PBEsol predicts that LaAc₂GaN₃ (P2₁, No. 4) has a G of 50 GPa and a modulus of elasticity of 130 GPa.
r2SCAN predicts that PdCu8Sn3 (Cmcm) has a mass per unit volume of 9.40 g/cm3, an energy relative to the most stable decomposition products of 46 meV per atom, a cohesive energy of 3.79 eV/atom and an electronic DOS g(EF) of 0.29 per eV per atom.
G0W0@r2SCAN, with the vacuum from r2SCAN gives the (110) surface of La2AlO3N (I4mm) an ionisation energy of the most stable surface (G₀W₀) of 5.46 eV and a depth of the G0W0 quasiparticle conduction band edge below the vacuum level of 3.00 eV.
r2SCAN predicts that Mg4P6N12S (I-43m) has an atomic volume of 12 Å3/atom. When it is measured, the volume is 12.37 Å³/atom (diffraction).